MgZrPdAg (space group No. 216) by DFT-r2SCAN -> atomic volume 18.1 A^3/atom
Ta4NiIr7 (space group No. 12) by DFT-r2SCAN -> atomic volume 15.0 A^3/atom
Li9NSe3 (space group Pm-3m) by DFT-r2SCAN -> atomic volume 14.1 A^3/atom
MoAl5 (space group No. 189) by DFT-PBEsol -> atomic volume 15.3 A^3/atom [lab value: MoAl5 (R-3c): volume 15.47 Å³/atom (diffraction)]
ZrAg4 (space group No. 87) by r2SCAN+SOC -> atomic volume 18.0 A^3/atom
Be3Hg2ZnS6 (space group No. 156), under biaxial strain of -2.4% in the (0001) plane by DFT-PBEsol -> atomic volume 17.6 A^3/atom
Ba3B2Ti3O12 (space group P-62m), -0.8% biaxial strain in the (0001) plane by PET-OMat-S+D3(BJ) (machine-learned potential) -> atomic volume 12.8 A^3/atom [lab value: unstrained Ba3B2Ti3O12 (P-62m): volume 13.03 Å³/atom (diffraction)]
TaVWRu (space group No. 99), [110] axis strained uniaxially by -3% by DFT-PBEsol -> atomic volume 14.7 A^3/atom
Cs2TlCl3 (space group No. 71), under biaxial strain of +1.5% in the (001) plane by DFT (LDA) -> atomic volume 36.1 A^3/atom
TiIrGe (space group P63/mmc) by DFT-PBEsol -> atomic volume 14.6 A^3/atom
Bi4Sb2S3 (space group P-3m1) by rVV10 -> atomic volume 29.7 A^3/atom
La2Pd2Ge (space group No. 71) by MACE-MPA-0 (machine-learned potential) -> atomic volume 23.2 A^3/atom
Ga2Al2N3P (space group No. 35), under biaxial strain of +0.5% in the (001) plane by PET-MAD-S 1.6 (machine-learned potential) -> atomic volume 13.0 A^3/atom
rocksalt magnesium sulfide by PET-MAD-S 1.6 (machine-learned potential) -> atomic volume 17.6 A^3/atom [lab value: volume 17.61 Å³/atom (diffraction)]
Hf3TiIr4 (space group Imm2) by PET-OMat-S (machine-learned potential) -> atomic volume 17.0 A^3/atom
LiZn2GaS4 (space group I-42m) by DFT (LDA) -> atomic volume 18.8 A^3/atom
HgCd2SSe2 (space group Cm) by DFT-PBEsol -> atomic volume 27.2 A^3/atom
Ga3AlP3Sb (space group No. 160) by PET-OMat-S (machine-learned potential) -> atomic volume 23.0 A^3/atom
V3S2 (space group No. 139) by HSE06+D3(BJ) (remark: doubtful: it relaxed to a cell whose proportions differ from the given one's by over 8%) -> atomic volume 12.7 A^3/atom
Cs2HgPo2 (space group No. 12) by DFT-PBEsol -> atomic volume 51.4 A^3/atom
Zr3S4Te2 (space group No. 156), under biaxial strain of -3% in the (0001) plane by HSE06+D3(BJ) -> atomic volume 22.4 A^3/atom
KSrMg4 (space group No. 216) by DFT (LDA) -> atomic volume 29.9 A^3/atom
GeCu3 (space group No. 194) by LAK -> atomic volume 13.1 A^3/atom
antiperovskite Y3TlC (space group Pm-3m) by LAK -> atomic volume 24.5 A^3/atom
smithsonite (zinc carbonate) (space group No. 167), at 6 gigapascals by DFT-PBEsol -> atomic volume 8.9 A^3/atom [lab value: ZnCO3 (R-3c) at ambient pressure: volume 9.39 Å³/atom (diffraction)]
ordered Mg0.75Zn0.25O (space group No. 12), at 6 gigapascals by PET-OMat-S (machine-learned potential) -> atomic volume 9.4 A^3/atom
full-Heusler NbFe2Al, under biaxial strain of +1% in the (110) plane by vdW-DF -> atomic volume 13.6 A^3/atom
TaTiW (space group No. 74) by DFT-r2SCAN -> atomic volume 17.0 A^3/atom
Ga4SiGe3O14 (space group No. 166) by DFT-PBEsol -> atomic volume 9.4 A^3/atom
HfAgGa (space group P-6m2) by mBEEF -> atomic volume 17.4 A^3/atom
LuZr3N4 (space group No. 221) by MACE-MPA-0 (machine-learned potential) -> atomic volume 12.3 A^3/atom
IrPt2 (space group No. 164) by DFT (LDA) -> atomic volume 14.4 A^3/atom